NbRbCl6 (space group R-3), (11-20) slab, 9.4-Å-thick slab by DFT-LDA → surface energy per unit area 0.14 J/m2
Pt2GeSn (space group Pmmn) by SevenNet-l3i5 (machine-learned potential) → volume per atom 19.3 Å³/atom
AuPd2Si4 (space group R-3m) by DFT-LDA → density of electronic states g(E) within roughly 0.4 eV on either side of the Fermi level 0.318 states/eV per atom
Zn2Mg3 (space group Immm), (100) slab, 4.4-Å-thick slab by HSE06 hybrid DFT → theoretical bandgap energy 0.00 eV
TiCu3LiTe4 (space group P-43m) by HSE12s → theoretical largest eigenvalue gap in the neighborhood of the Fermi level 1.714 eV, theoretical ε(lowest unoccupied) − ε(highest occupied) 1.714 eV [lab value: band gap 1.34 eV (powder, diffuse reflectance)]
Ni2Ca (space group P6_3/mmc), (10-10) slab, 13.0-Å-thick slab by GGA-PBEsol → mean nearest-neighbor separation 2.559 Å, slab thickness between the outermost nuclei 12.04 Å, shortest interatomic distance 2.322 Å
Al8Pt2Rh5Ir (space group Fmmm) by r2SCAN meta-GGA (remark: doubtful: the k-mesh, or the interpolation on it, may be too coarse) → cell length a 6.419 Å, b 8.219 Å, unit cell dimension c 16.44 Å
ZrPtPdIn (space group F-43m) by PET-OMAD-S (machine-learned potential) (remark: without LO-TO splitting) → highest phonon wavenumber at q = 0 (without LO–TO splitting) 165 cm^-1
GaHg2CsTe4 (space group I222), (001) slab, 14.1-Å-thick slab by r2SCAN meta-GGA → EA 3.73 eV
IrCo2Ni, (11-20) film, about 8 Å thick, with Pt for the outermost Co by r2SCAN meta-GGA → density of electronic states g(E) within roughly 0.2 eV on either side of the Fermi level 0.920 states/eV per atom, spin polarization P close to the Fermi level -54.66 %, largest local magnetic moment (spin contribution) 2.102 μB
In8N3P2As3 (space group Pm) by r2SCAN meta-GGA → cell length a 6.914 Å, b 3.974 Å, unit cell dimension c 13.24 Å
MoRhPt (space group I4mm), neutral Rh-on-Pt antisite, 27-atom cell by r²SCAN+SOC → density of electronic states g(E) within roughly 0.4 eV on either side of the Fermi level 0.743 states/eV per atom
Ga5As4Sb (space group I-4) by r2SCAN meta-GGA → formation energy per atom -0.40 eV atom⁻¹
Ni3Ti3GeSi2 (space group P-62m), (10-10) slab, 21.0-Å-thick slab by r2SCAN meta-GGA → mean nearest-neighbor separation 2.403 Å, slab thickness between the outermost nuclei 20.04 Å, shortest interatomic distance 2.272 Å
NbTiPbBaO6 (space group I4/mmm) by HSE06 hybrid DFT → theoretical bandgap energy 0.00 eV
CuSbTe (space group Pnma), substitutional Fe impurity at the Cu site, on 1 of 8 sublattice sites by r2SCAN meta-GGA → cell length a 12.96 Å, b 4.333 Å, unit cell dimension c 6.105 Å, average of the 4 shortest interatomic distances from the doping site 2.579 Å, change in cell volume per atom 0.521 %